rVV10 run on Ti2SnS4Te2 (space group Cm, no. 8) finished: average volume per atom = 25 Å³/atom
MACE-MPA-0 (machine-learned potential) run on Co3PdNi (space group Cmcm, no. 63) finished: average volume per atom = 12 Å³/atom
r²SCAN run on CdSnO3 (space group Pnma) finished: average volume per atom = 12 Å³/atom
GGA-PBEsol run on rutile VO2 (space group P42/mnm, no. 136) finished: average volume per atom = 10 Å³/atom; vs measured: volume = 9.77 Å³/atom (diffraction)
HISS+SOC run on Nb4VTl (space group Amm2) finished: average volume per atom = 18 Å³/atom
r²SCAN run on PdAg2 (space group Pnma, no. 62) finished: average volume per atom = 17 Å³/atom
r2SCAN+D3(BJ)-ATM run on Ta2V (space group P4/mmm) finished: average volume per atom = 16 Å³/atom
r2SCAN+rVV10 run on YMoN3 (space group P21/m, no. 11) finished: average volume per atom = 15 Å³/atom
GGA-PBEsol run on K2CaSn2S4 (space group C2/m, no. 12) finished: average volume per atom = 30 Å³/atom
r²SCAN run on Ti4NbGe3 (space group I4/mcm, no. 140) finished: average volume per atom = 16 Å³/atom
r²SCAN run on NbAu2Ag (space group R3m) finished: average volume per atom = 18 Å³/atom
GGA-PBEsol run on CdSrCa3O5 (space group Cm, no. 8) finished: average volume per atom = 14 Å³/atom
GGA-PBEsol run on VPd2NiGe2 (space group P21/m) finished: average volume per atom = 14 Å³/atom
PET-OMat-S (machine-learned potential) run on SrVZnF6 (space group P312) finished: average volume per atom = 15 Å³/atom
rVV10 run on gamma-InSe (space group R3m) finished: average volume per atom = 31 Å³/atom
PET-OMat-S (machine-learned potential) run on Y3LuSi4 (space group Cm) finished: average volume per atom = 21 Å³/atom
HSE run on ordered KNa0.5Li0.5Te (space group P-4m2, no. 115) finished: average volume per atom = 33 Å³/atom
r²SCAN run on Rb2TeCl4I2 (space group I4/m, no. 87) finished: average volume per atom = 36 Å³/atom
r²SCAN run on Nb8Pt (space group Fmmm, no. 69) finished: average volume per atom = 18 Å³/atom
HSE run on WS3 (space group P4/nmm, no. 129) finished: average volume per atom = 32 Å³/atom
GGA-PBEsol run on Ag2CdGeSe3Te (space group Cm, no. 8) finished: average volume per atom = 27 Å³/atom
r²SCAN run on LiSH (space group Ama2, no. 40) finished: average volume per atom = 16 Å³/atom; vs measured: volume = 15.90 Å³/atom (diffraction)
MACE-MPA-0 (machine-learned potential) run on Ti3Se (space group Cmcm) finished: average volume per atom = 16 Å³/atom
r²SCAN run on CaCu4Sb2 (space group P42/mnm, no. 136) finished: average volume per atom = 18 Å³/atom